crystal & space group & functional & remark & result & measured \\
\hline
rhombohedral Pd2AgCuIn & R3m, No. 160 & PET-OMAD-S (machine-learned potential) & - & elastic stiffness constant C44 43.11 GPa; isotropic Poisson ratio (VRH) 0.365; longitudinal sound speed in the polycrystalline material 4.166 km s⁻¹; shear sound speed (polycrystalline) 1.921 km s⁻¹; Debye temperature from elastic constants 257.1 K & - \\
tetragonal Zn2SnS4 & P-42m, No. 111 & PET-MAD-S 1.6 (machine-learned potential) & - & elastic stiffness constant C44 41.90 GPa; highest Γ-point phonon frequency of the simulation cell 337.5 cm⁻¹; isotropic Poisson ratio (VRH) 0.268; longitudinal sound speed in the polycrystalline material 4.621 km s⁻¹; shear sound speed (polycrystalline) 2.602 km s⁻¹; Debye temperature from elastic constants 305.9 K & - \\
ScNiSn & F-43m & PBEsol & - & elastic stiffness constant C44 36.04 GPa; isotropic Poisson ratio (VRH) 0.313; longitudinal sound speed in the polycrystalline material 5.020 km s⁻¹; shear sound speed (polycrystalline) 2.619 km s⁻¹; Debye temperature from elastic constants 327.9 K & - \\
tetragonal CsBrF & I4/mmm, No. 139 & r2SCAN & - & elastic stiffness constant C44 4.81 GPa; isotropic Poisson ratio (VRH) 0.327; longitudinal sound speed in the polycrystalline material 2.721 km s⁻¹; shear sound speed (polycrystalline) 1.379 km s⁻¹; Debye temperature from elastic constants 146.7 K & - \\
cubic ZrAuZn2 & F-43m, No. 216 & PBEsol & - & elastic stiffness constant C44 46.48 GPa; isotropic Poisson ratio (VRH) 0.407; longitudinal sound speed in the polycrystalline material 3.996 km s⁻¹; shear sound speed (polycrystalline) 1.581 km s⁻¹; Debye temperature from elastic constants 209.2 K & - \\
tetragonal CuAg4Al4 & I4/mmm, No. 139 & EAM (force field) & - & elastic stiffness constant C44 47.87 GPa; highest Γ-point phonon frequency of the simulation cell 263.6 cm⁻¹; ΔH_mix relative to Cu5Al4 (I4/mmm) and Ag5Al4 (I4/mmm) 7.853 meV/atom; isotropic Poisson ratio (VRH) 0.360; longitudinal sound speed in the polycrystalline material 4.902 km s⁻¹; shear sound speed (polycrystalline) 2.290 km s⁻¹ & - \\
YbAsO4 & I41/amd & MACE-MPA-0 (machine-learned potential) & - & elastic stiffness constant C44 27.08 GPa; isotropic Poisson ratio (VRH) 0.400; longitudinal sound speed in the polycrystalline material 4.303 km s⁻¹; shear sound speed (polycrystalline) 1.759 km s⁻¹; Debye temperature from elastic constants 244.8 K & - \\
rhombohedral AlMg2SbO6 & R3, No. 146 & SevenNet-l3i5+D3(BJ) (machine-learned potential) & - & elastic stiffness constant C44 104.8 GPa; highest Γ-point phonon frequency of the simulation cell 729.5 cm⁻¹; isotropic Poisson ratio (VRH) 0.259; longitudinal sound speed in the polycrystalline material 8.172 km s⁻¹; shear sound speed (polycrystalline) 4.658 km s⁻¹; Debye temperature from elastic constants 712.8 K & - \\
Hg2Zn3Te5 & R3m & Stillinger-Weber (force field) & - & elastic stiffness constant C44 14.47 GPa; isotropic Poisson ratio (VRH) 0.338; longitudinal sound speed in the polycrystalline material 3.276 km s⁻¹; shear sound speed (polycrystalline) 1.621 km s⁻¹; Debye temperature from elastic constants 173.7 K & - \\
rhombohedral MnCo4Te6 & R-3, No. 148 & PET-OMat-S (machine-learned potential) & not the ground state & elastic stiffness constant C44 41.53 GPa; highest Γ-point phonon frequency of the simulation cell 213.4 cm⁻¹; ΔH_mix relative to Co5Te6 (R-3) and Mn5Te6 (R-3) 22.12 meV/atom; isotropic Poisson ratio (VRH) 0.302; longitudinal sound speed in the polycrystalline material 3.928 km s⁻¹; shear sound speed (polycrystalline) 2.091 km s⁻¹ & - \\
zircon-type ScVO4 & - & PBEsol & - & elastic stiffness constant C44 25.52 GPa; isotropic Poisson ratio (VRH) 0.369; longitudinal sound speed in the polycrystalline material 7.619 km s⁻¹; shear sound speed (polycrystalline) 3.472 km s⁻¹; Debye temperature from elastic constants 514.7 K & - \\
tetragonal BaScZn2 & P4/mmm, No. 123 & PET-OMAD-S (machine-learned potential) & - & elastic stiffness constant C44 23.33 GPa; isotropic Poisson ratio (VRH) 0.282; longitudinal sound speed in the polycrystalline material 3.620 km s⁻¹; shear sound speed (polycrystalline) 1.994 km s⁻¹; Debye temperature from elastic constants 230.4 K & - \\
trigonal CaIr2O6 & P-31m, No. 162 & PBEsol & doubtful & elastic stiffness constant C44 41.81 GPa; isotropic Poisson ratio (VRH) 0.323; longitudinal sound speed in the polycrystalline material 4.572 km s⁻¹; shear sound speed (polycrystalline) 2.337 km s⁻¹; Debye temperature from elastic constants 334.3 K & - \\
rhombohedral Pb4SnSe4Te & R-3m, No. 166 & PBEsol & - & elastic stiffness constant C44 47.69 GPa; isotropic Poisson ratio (VRH) 0.263; longitudinal sound speed in the polycrystalline material 3.369 km s⁻¹; shear sound speed (polycrystalline) 1.911 km s⁻¹; Debye temperature from elastic constants 206.1 K & Pb0.8Sn0.2Se0.8Te0.2 (alloy, Fm-3m): Debye temperature = 189.3 K (from elastic constants, from measured sound speeds) \\
NaAgIn2Te4 & I-42m & PET-OMat-S (machine-learned potential) & - & elastic stiffness constant C44 10.13 GPa; isotropic Poisson ratio (VRH) 0.356; longitudinal sound speed in the polycrystalline material 2.873 km s⁻¹; shear sound speed (polycrystalline) 1.358 km s⁻¹; Debye temperature from elastic constants 136.4 K & - \\
trigonal Rb2LiTiCl6 & P-3m1, No. 164 & PBEsol & - & elastic stiffness constant C44 0.84 GPa; max. atomic spin moment ms 0.821 μ_B; isotropic Poisson ratio (VRH) 0.362 & - \\
hexagonal CaLaPd4Ge2 & P-6m2, No. 187 & PET-OMat-S (machine-learned potential) & - & elastic stiffness constant C44 23.07 GPa; isotropic Poisson ratio (VRH) 0.333; longitudinal sound speed in the polycrystalline material 3.735 km s⁻¹; shear sound speed (polycrystalline) 1.871 km s⁻¹; Debye temperature from elastic constants 228.7 K & - \\
rhombohedral KNbO3 & R-3, No. 148 & SevenNet-0 (machine-learned potential) & - & elastic stiffness constant C44 19.69 GPa; isotropic Poisson ratio (VRH) 0.312; longitudinal sound speed in the polycrystalline material 5.210 km s⁻¹; shear sound speed (polycrystalline) 2.723 km s⁻¹; Debye temperature from elastic constants 360.8 K & - \\
tetragonal TiMo2 & I4/mmm, No. 139 & EAM (force field) & - & elastic stiffness constant C44 103.5 GPa; isotropic Poisson ratio (VRH) 0.294; longitudinal sound speed in the polycrystalline material 6.320 km s⁻¹; shear sound speed (polycrystalline) 3.413 km s⁻¹; Debye temperature from elastic constants 449.3 K & - \\
trigonal KTlAu2Te2 & P-3m1, No. 164 & PET-MAD-S 1.6 (machine-learned potential) & - & elastic stiffness constant C44 12.73 GPa; isotropic Poisson ratio (VRH) 0.302; longitudinal sound speed in the polycrystalline material 2.537 km s⁻¹; shear sound speed (polycrystalline) 1.352 km s⁻¹; Debye temperature from elastic constants 143.4 K & - \\
BaMgAgGa & R3m & PET-OMat-S (machine-learned potential) & - & elastic stiffness constant C44 5.82 GPa; isotropic Poisson ratio (VRH) 0.344; longitudinal sound speed in the polycrystalline material 3.193 km s⁻¹; shear sound speed (polycrystalline) 1.557 km s⁻¹; Debye temperature from elastic constants 169.7 K & - \\
tetragonal LaIrGe2Si & I4mm, No. 107 & SevenNet-0 (machine-learned potential) & - & elastic stiffness constant C44 26.04 GPa; isotropic Poisson ratio (VRH) 0.416; longitudinal sound speed in the polycrystalline material 4.243 km s⁻¹; shear sound speed (polycrystalline) 1.611 km s⁻¹; Debye temperature from elastic constants 201.6 K & - \\
tetragonal Li2BaAs2 & I4/mmm, No. 139 & PBEsol & - & elastic stiffness constant C44 40.04 GPa; isotropic Poisson ratio (VRH) 0.169; longitudinal sound speed in the polycrystalline material 4.389 km s⁻¹; shear sound speed (polycrystalline) 2.770 km s⁻¹; Debye temperature from elastic constants 325.9 K & - \\
ZrAgZn2 & Fm-3m & PBEsol & - & elastic stiffness constant C44 61.72 GPa; isotropic Poisson ratio (VRH) 0.331; longitudinal sound speed in the polycrystalline material 4.622 km s⁻¹; shear sound speed (polycrystalline) 2.322 km s⁻¹; Debye temperature from elastic constants 306.5 K & - \\
wurtzite AlSb & P63mc & r2SCAN & - & elastic stiffness constant C44 25.88 GPa; isotropic Poisson ratio (VRH) 0.260; longitudinal sound speed in the polycrystalline material 4.853 km s⁻¹; shear sound speed (polycrystalline) 2.763 km s⁻¹; Debye temperature from elastic constants 295.8 K & AlSb (F-43m): Poisson's ratio = 0.268 (isotropic average of measured elastic constants), longitudinal speed of sound = 4.85 km/s (298 K), transverse speed of sound = 2.84 km/s, Debye temperature = 292 K (referred to 0 K) \\
LaAgS2O8 & P-3m1 & SevenNet-0 (machine-learned potential) & - & elastic stiffness constant C44 1.64 GPa; isotropic Poisson ratio (VRH) 0.445 & - \\
trigonal Ti3Co2Cu & P-3m1, No. 164 & EAM (force field) & - & elastic stiffness constant C44 31.59 GPa; isotropic Poisson ratio (VRH) 0.384; longitudinal sound speed in the polycrystalline material 5.143 km s⁻¹; shear sound speed (polycrystalline) 2.229 km s⁻¹; Debye temperature from elastic constants 308.5 K & - \\
tetragonal CsK2InBr4 & I4/mmm, No. 139 & LDA & - & elastic stiffness constant C44 4.00 GPa; highest Γ-point phonon frequency of the simulation cell 144.2 cm⁻¹; isotropic Poisson ratio (VRH) 0.328; longitudinal sound speed in the polycrystalline material 3.038 km s⁻¹; shear sound speed (polycrystalline) 1.538 km s⁻¹; Debye temperature from elastic constants 156.9 K & - \\
rhombohedral LaYSeS & R3m, No. 160 & PET-OMat-S (machine-learned potential) & - & elastic stiffness constant C44 62.01 GPa; isotropic Poisson ratio (VRH) 0.310; longitudinal sound speed in the polycrystalline material 4.583 km s⁻¹; shear sound speed (polycrystalline) 2.404 km s⁻¹; Debye temperature from elastic constants 275.1 K & - \\
Sc2O3 & R-3c & AM05 & - & elastic stiffness constant C44 86.75 GPa; isotropic Poisson ratio (VRH) 0.299; longitudinal sound speed in the polycrystalline material 8.620 km s⁻¹; shear sound speed (polycrystalline) 4.617 km s⁻¹; Debye temperature from elastic constants 678.9 K & Sc2O3 (Ia-3): Poisson's ratio = 0.288 (polycrystal, 99.8% dense, ultrasonic pulse-echo), longitudinal speed of sound = 8.8 km/s (at room temperature, by ultrasonic pulse-echo, on a polycrystal), transverse speed of sound = 4.801 km/s (polycrystal, 99.8% dense, ultrasonic pulse-echo) \\
trigonal Co5Pd & P-3m1, No. 164 & PET-OMat-S (machine-learned potential) & - & elastic stiffness constant C44 76.22 GPa; isotropic Poisson ratio (VRH) 0.281; longitudinal sound speed in the polycrystalline material 5.629 km s⁻¹; shear sound speed (polycrystalline) 3.106 km s⁻¹; Debye temperature from elastic constants 453.1 K & - \\
Cd7HgSe7Te & P3m1 & MACE-MPA-0 (machine-learned potential) & - & elastic stiffness constant C44 11.38 GPa; isotropic Poisson ratio (VRH) 0.346 & - \\